Formula & Space group & Case & measured & Method & Remark & Result \\
\hline
Ba₂O₆SnTi & P4/mmm & under uniaxial strain of -1.2% in the [001] direction & - & SCAN & - & calculated band gap 2.96 eV \\
Se & C2/m & at 4.5 GPa & Se (P21/c) at ambient pressure: volume = 29.81 Å³/atom (299 K, diffraction) & SevenNet-0 (machine-learned potential) & - & volume 21.9 Å³/atom \\
Hg3SSeTe & P3m1 & on the lattice of Cd3SSeTe & - & SevenNet-0 (machine-learned potential) & - & bulk modulus 45 GPa \\
ScGa4BN6 & P3m1 & - & - & MACE-MPA-0 (machine-learned potential) & - & formation energy -0.59 eV/atom \\
TaNbP2 & Imm2 & +2.4% biaxial strain in the (010) plane & - & DFT-PBE & - & longest distance from Ta to its first shell of neighbours 2.562 Å; strain normal to the (010) plane -1.934 % \\
RbKSn2O3 & R-3m & +0.5% biaxial strain in the (0001) plane & - & DFT-PBEsol & without LO-TO splitting & highest zone-center phonon 670 cm-1 \\
beta-carborundum & - & at p = 4 GPa & SiC (3C, zincblende, F-43m) at ambient pressure: band gap = 2.4 eV (298 K) & GW (G0W0@PBEsol) & - & calculated band gap 2.23 eV \\
TaNb3S8 & P-6m2 & - & - & PBE+D3(BJ) & doubtful & density of states within about 0.4 eV of the Fermi level 0.659 states/eV per atom \\
S₂TeZn₃ & I4̄m2 & -1.5% biaxial strain parallel to (001) & - & SevenNet-0 (machine-learned potential) & - & lowest optical phonon at the zone centre (negative if imaginary) 57.20 cm⁻¹ \\
3R-MoSSe & R3m & - & - & optB88-vdW & - & volume 19.9 Å³/atom \\
AsNb₃P₅Ta₃ & Cm & under uniaxial strain of -1.2% in the [001] direction & - & DFT-PBEsol & - & lattice constant a 11.84 Å; lattice constant b 3.353 Å; lattice constant c 9.881 Å; density 9.266 g/cm³; mean distance to the nearest neighbour 2.512 Å; shortest distance from Nb to its first shell of neighbours 2.491 Å \\
GaP & R-3m & - & GaP (F-43m): transverse speed of sound = 3.75 km/s; GaP (cubic, F-43m): Debye temperature = 445 K (300 K) & PET-OMAD-S (machine-learned potential) & - & transverse speed of sound in a polycrystal 3.199 km/s; elastic Debye temperature 389.1 K \\